First-principles data

HSE06 gives MoCo₂NiSi₅ in Cm (remark: doubtful) a calculated band gap of 0.29 eV. HSE06 predicts that Pb3SnSe3Te in Amm2 (-3% biaxial strain in the (001) plane) has a calculated band gap of 0.00 eV. HSE06+D3(BJ) predicts that BiTaSe₄ in C2/m has a calculated band gap of 0.00 eV. r2SCAN+D3(BJ)-ATM predicts that Mg₂Sc₆O in Fm-3m (-2.4% biaxial strain in the (001) plane) has a calculated band gap of 0.00 eV. BLYP gives Ba₂Ag₂ZrSe₄S in Cm a calculated band gap of 0.21 eV. WC gives Pt₇Cu in Fm-3m (at 10 GPa) a calculated band gap of 0.00 eV. PBEsol predicts that Ru₄Ir₅ in I4/mmm has a calculated band gap of 0.00 eV. HSE06 predicts that Sc₈C₄S₂TeSe in Imm2 has a calculated band gap of 0.00 eV. TPSSh predicts that Mg2CdZnTe4 in Cm (-1.5% uniaxial strain along [001], other dimensions held) has a calculated band gap of 2.24 eV. PBEsol+D3(BJ) gives stannite Cu2HgSiTe4 in I-42m (+2% uniaxial strain along [100], other dimensions held) a calculated band gap of 0.00 eV. HSE06 predicts that ZrTiFe₂Ir₂In₂ in P-4m2 (on the lattice of ZrTiFe2Ir2Al2) (remark: doubtful) has a calculated band gap of 1.03 eV. HSE06 predicts that MoSiO₂ in P3m1 (at 4 GPa) has a calculated band gap of 0.00 eV. HSE06 predicts that CoAgCu6 in P2/m has a calculated band gap of 0.00 eV. GW (G₀W₀@r2SCAN) predicts that Sr2PdH4 in I4/mmm has a calculated band gap of 1.24 eV. AM05+SOC predicts that CuSiO₃ in Pmma (remark: not the ground state) has a calculated band gap of 0.18 eV. In experiments on CuSiO3 (dehydrated dioptase, R-3), the band gap is 3.52 eV (powder, 300 K, UV-VIS reflectance). r2SCAN+SOC predicts that WGe₂ in I4/mmm has a calculated band gap of 0.00 eV. optPBE-vdW gives OsSb₆O₁₂ in R-3 (on the lattice of OsBi6O12) a calculated band gap of 0.00 eV. r2SCANh predicts that Ba2MgUO6 in Fm-3m (+3% biaxial strain in the (111) plane) has a calculated band gap of 3.26 eV. DD-r2SCANH predicts that MgCdC2N4 in R-3m has a calculated band gap of 5.37 eV. B1WC gives PbCd2ZnSe4 in Pm (Pm order with 62% unlike pairs) a calculated band gap of 1.34 eV. GW (G₀W₀@r2SCAN) gives BaGeBr₆ in Fm-3m a calculated band gap of 3.27 eV. WC gives ZrSiSe₄ in I4₁/amd a calculated band gap of 0.66 eV. optPBE-vdW predicts that Fe2CoPd9 in P4/mmm (+6.75% shear strain between [001] and [100]) has a calculated band gap of 0.00 eV. GW (G₀W₀@PBEsol) gives ordered Hf₀.₈Zr₀.₂S₂ in C2/m (+3% shear strain between [010] and [001]) a calculated band gap of 1.75 eV.